DFT results

Formula  Space group  Case  Functional  Remark  Result  experiment
PtGe  P63mc  -  optB88-vdW  -  mean atomic volume 18.5 Å^3/atom  PtGe (Pnma): volume = 16.14 Å³/atom (diffraction)
SrMg2As2  P-3m1  -  r2SCAN+D4  -  mean atomic volume 24.8 Å^3/atom  -
rock-salt YSb  -  -  DFT (PBEsol)  -  lattice constant a 6.116 Å; calculated density 6.116 g cm⁻³; mean nearest-neighbor separation 3.058 Å  a = 6.163 Å (rock salt, powder XRD refinement), density = 5.97 g/cm³ (298 K)
NbIr  P4/mmm  -  MACE-MPA-0 (machine-learned potential)  -  mean atomic volume 16.2 Å^3/atom  volume = 15.66 Å³/atom (diffraction)
AgCuAl2  P2/m  -  EAM (force field)  doubtful: it relaxed to a cell whose proportions differ from the given one's by over 8%  B0 121 GPa  -
ZnTe  F-43m  +1.6% biaxial strain in the (001) plane, other dimensions held  DFT (PBEsol)  without LO-TO splitting  top zone-centre optical mode 176 cm^-1  unstrained ZnTe (zinc blende, F-43m): highest zone-centre phonon = 177 cm⁻¹ (single crystal, 300 K, off-resonance Raman)
WMo3  P2/m  -  EAM (force field)  -  wavenumber of the lowest-lying optical phonon at the Brillouin zone centre (negative if imaginary) 144.5 cm^-1  -
MgCdTe2  P3m1  -  DFT-LDA  -  calculated bandgap 1.30 eV  -
Cd2HgS3  P3m1  -  DFT (PBEsol)  without LO-TO splitting  top zone-centre optical mode 291 cm^-1  -
1T-SnS2  -  -1.5% uniaxial strain along [1-100]  LDA+SOC  -  calculated bandgap 1.00 eV  unstrained SnS2 (hexagonal, P-3m1): band gap = 2.3 eV
WNbMo2  Fm-3m  -  DFT (r2SCAN)  doubtful  electronic DOS in a window of about ±0.2 eV centered on the Fermi energy 0.443 states/eV per atom; mean carrier speed at the Fermi energy 7.279 10⁵ m/s  -
C15 LaNi2  Fd-3m  -  DFT (PBEsol)  -  mean atomic volume 15.8 Å^3/atom  volume = 16.56 Å³/atom (diffraction)
InScN2  P3m1  -  PET-OMat-S (machine-learned potential)  -  wavenumber of the lowest-lying optical phonon at the Brillouin zone centre (negative if imaginary) 121.3 cm^-1; average lattice thermal conductivity at 300 K 59.75 W/m·K; phonon thermal conductivity perpendicular to the c-axis at 300 K 67.35 W/m·K; c-axis component of the lattice thermal conductivity tensor at 300 K 44.55 W/m·K; mean phonon thermal conductivity κph at 300 K, excluding phonon-isotope scattering 60.03 W/m·K  -
Cu3SbTe4  P-43m  -  PET-OMAD-S (machine-learned potential)  -  longitudinal wave velocity of the polycrystalline aggregate 3.074 km s⁻¹; polycrystalline transverse sound velocity 1.403 km s⁻¹; Debye temperature from elastic constants 163.1 K  -
B3 AlP  -  at 0.5 GPa  DFT (PBEsol)  -  reciprocal of the direction-averaged inverse hole effective mass 0.345 m₀  -
Heusler TiCu2In  Fm-3m  -  DFT (PBEsol)  -  electronic DOS in a window of about ±0.2 eV centered on the Fermi energy 0.476 states/eV per atom; mean carrier speed at the Fermi energy 4.490 10⁵ m/s; polycrystalline shear modulus in the Voigt-Reuss-Hill approximation 52.90 GPa; aggregate Young's modulus Y (VRH) 140.9 GPa; elastic modulus C11 169.2 GPa; elastic modulus C12 124.4 GPa  -